First-principles data

Q: What does PET-OMat-S (machine-learned potential) give for Hf2Ni2GaBi (space group No. 122)?
A: The bulk modulus is 123 GPa.

Task: estimate the vdW-DF3-opt1 result for the (11-20) face of Ti2InN (space group No. 160) (9.1 Å film).
Answer: work function 3.69 eV

Task: estimate the DFT-r2SCAN result for a neutral Si antisite on the Ge site in ordered TiSi0.5Ge0.5 (space group No. 47) (32-atom cell, from the pure elements).
Answer: formation energy -0.14 eV

Q: What does DFT-r2SCAN give for the (110) surface of CoCu3Al4 (space group P4/mmm) (4.1 Å film)?
A: The mean distance to the nearest neighbour is 2.516 Å, the distance between the film's outermost nuclei is 2.132 Å and the shortest distance between two atoms is 2.481 Å.

Q: What does PET-OMat-S (machine-learned potential) give for a neutral missing Te atom (site 5 of 6) in MgCd2Te3 (space group No. 8) (36-atom cell, from the pure elements)?
A: The formation energy is 2.69 eV.

Measurements on BaTiO3 (R3m) find a volume of 12.84 Å³/atom (diffraction).
Q: What does DFT-HSE06 give for BaTiO3 (space group P21/m)?
A: The volume is 19.3 Å³ per atom.

Task: estimate the DFT-PBEsol result for a Ga dopant on a Si site (site 3 of 5) in Ge2Si5C5 (space group No. 156) (1 in 20).
Answer: substitution energy -0.23 eV

Q: What does DFT-HSE06 give for TaV2Ni (space group No. 40) (remark: doubtful: it includes the strain energy of another functional's geometry)?
A: The energy of mixing from Ta3Ni and V3Ni in the Pm-3n structure is 33.34 meV/atom.